Q: What does PBEsol give for InTlAl$_3$Sb$_5$ [Imm2, No. 44]?
A: The bulk modulus is 48 GPa.

Q: What does PET-OMat-S+D3(BJ) (machine-learned potential) give for TiSn3SSe7 [P3m1]?
A: The bulk modulus is 34 GPa.

Task: estimate the MACE-MPA-0+D3(BJ) (machine-learned potential) result for NaIrS$_2$ [R-3m, No. 166].
Answer: bulk modulus 79 GPa

Experiment gives AlAsO4 (low-quartz type, P3121) a bulk modulus of 36 GPa (single crystal, single-crystal X-ray diffraction in diamond-anvil cell).
Task: estimate the PBEsol result for AlAsO$_4$ [Cmcm, No. 63].
Answer: bulk modulus 109 GPa